Computed values

rev-vdW-DF2 predicts that Sr2Ga2S5 (space group #164) has a magnetic moment per atom of 0.00 μB per atom.

r2SCAN+U predicts that Ba2Cu2O5 (space group #33) has a magnetic moment per atom of 0.00 μB per atom.

HSE06 predicts that Ca3Ag2Zn2P4 (space group P-3m1) has a magnetic moment per atom of 0.00 μB per atom.

r²SCAN gives Hf5Sb3N (space group #193) a magnetic moment per atom of 0.00 μB per atom.

r²SCAN gives InAsO3 (space group #62) a magnetic moment per atom of 0.00 μB per atom.

r²SCAN gives LiTl4F5 (space group I4/m) a magnetic moment per atom of 0.00 μB per atom.

r²SCAN predicts that Sr2Al2SiO7 (space group #35) has a magnetic moment per atom of 0.00 μB per atom.

r²SCAN gives AuIn3O6 (space group P-1) a magnetic moment per atom of 0.00 μB per atom.

r²SCAN gives YAgSi (space group P-62m) a magnetic moment per atom of 0.00 μB per atom.

r²SCAN predicts that Fe13Zn3 (space group #38) has a magnetic moment per atom of 2.13 μB per atom.

r²SCAN gives hexagonal diamond Si (space group P63/mmc) a magnetic moment per atom of 0.00 μB per atom.

r2SCANh gives indium germanate (space group #227) a magnetic moment per atom of 0.00 μB per atom.

r²SCAN predicts that Mg2RhAl4Ge2 (space group I4/mmm) has a magnetic moment per atom of 0.00 μB per atom.

r2SCAN+rVV10 gives Ni4SnAs3 (space group #44) a magnetic moment per atom of 0.00 μB per atom.

r2SCANh predicts that chalcopyrite magnesium germanium arsenide has a magnetic moment per atom of 0.00 μB per atom.

r²SCAN predicts that Cu2ZnSnSeS3 (space group #8) has a magnetic moment per atom of 0.00 μB per atom.

r²SCAN predicts that BaGeWO6 (space group #149) has a magnetic moment per atom of 0.00 μB per atom.

r²SCAN predicts that BaTa4O6 (space group P4/mmm) has a magnetic moment per atom of 0.00 μB per atom.

r²SCAN predicts that Mg2RhAg (space group #123) has a magnetic moment per atom of 0.00 μB per atom.

r2SCAN+rVV10 gives Sc2SnTe4 (space group #12) a magnetic moment per atom of 0.00 μB per atom.

r2SCAN+rVV10 predicts that Aurivillius-phase SBT (space group #36) has a magnetic moment per atom of 0.00 μB per atom.

r²SCAN gives Lu2CdO4 (space group Pnma) a magnetic moment per atom of 0.00 μB per atom.

HSE06 gives Ba2Sr2CaTi5O15 (space group #6) a magnetic moment per atom of 0.00 μB per atom.

r²SCAN gives CoPd (space group #63) a magnetic moment per atom of 1.20 μB per atom. Experimentally, CoPd (alloy, Fm-3m) has a saturation moment per atom of 1.165 μB (magnetic induction).